DFT results

When Li₈S₃O (Pm3̄m) is calculated with PBEsol, the hole mass (harmonic mean over directions) is 0.765 m_e.
We ran PBE on Sc₅InN₆ (C2/m) and found that its energy of formation is -1.5 eV per atom.
When RuCoAl₂ (P4/mmm) is calculated with PBEsol, the volume is 12 Å³ per atom.
We ran LDA on ZrNbC₂ (R3̄m) and found that its density of states within about 0.2 eV of the Fermi level is 0.302 states/eV per atom.
When TiNbSi4 (Amm2) (on the lattice of TiVSi4) is calculated with PBEsol, the mean distance to the nearest neighbour is 2.467 Å and the mean distance from the Nb site to its 10 nearest neighbours is 2.638 Å.
We ran PBEsol on NbZrN₂ (P4/mmm) (remark: doubtful: the k-mesh, or the interpolation on it, may be too coarse) and found that its density of states within about 0.2 eV of the Fermi level is 0.446 states/eV per atom and its mean Fermi velocity is 8.221 10⁵ m/s.
We ran PBE on a sheet of Hf2SSe3 (remark: doubtful: it includes the strain energy of another functional's geometry) and found that its energy of formation is -1.4 eV per atom.
We ran PET-MAD-S 1.6 (machine-learned potential) on 4H-Ge (P63/mmc) and found that its volume is 23 Å³ per atom. As measured, Ge (Fd-3m) has a volume of 22.63 Å³/atom (298 K, diffraction).
We ran PBE on A15 vanadium-gallium (Pm3̄n) (+2.25% axial strain in the [001] direction) and found that its density of states within about 0.2 eV of the Fermi level is 1.835 states/eV per atom, its energy relative to the unstrained cell is 2.687 meV/atom and its uniaxial stress, positive in tension is 2.726 GPa.
When BaSc2TiO6 (R32) is calculated with PBE+U, the calculated smallest direct gap is 2.336 eV.
When L10 NiFe is calculated with PET-OMat-S (machine-learned potential), the volume is 11 Å³ per atom. Experimentally, it has a volume of 11.49 Å³/atom (diffraction).
When Ga₂AlN₃ (P3m1) (biaxial ε∥ = +0.5%, (0001) plane) is calculated with PBE, the hole mass (harmonic mean over directions) is 0.592 m_e, the energy relative to the unstrained cell is 0.747 meV/atom and the mean in-plane stress, positive in tension is 2.125 GPa.
When Pb₂FeNbO₆ (P4/mmm) (biaxial ε∥ = -1.2%, (001) plane) is calculated with PBE (remark: not the ground state), the density of states within about 0.2 eV of the Fermi level is 0.262 states/eV per atom, the spin polarisation near the Fermi level is -52.82 %, the largest spin moment on one atom is 3.391 μB, the energy relative to the unstrained cell is 3.657 meV/atom and the mean in-plane stress, positive in tension is -3.332 GPa. When unstrained PbFe0.5Nb0.5O3 (alloy, rhombohedral perovskite, R3) is measured, the ordered moment is 0.8 μB (polycrystal, for Fe, 77 K, neutron diffraction).
We ran PBE on BaCd₂Sb₂ (P3̄m1) and found that its calculated band gap is 0.0 eV.
We ran SevenNet-l3i5+D3(BJ) (machine-learned potential) on orthorhombic lanthanum dititanate (Cmc2₁) (biaxial ε∥ = -0.5%, (010) plane) and found that its energy relative to the unstrained cell is 0.665 meV/atom and its mean in-plane stress, positive in tension is -1.710 GPa.
When RbBiO₂ (C2/c) is calculated with AM05, the calculated band gap is 2.0 eV.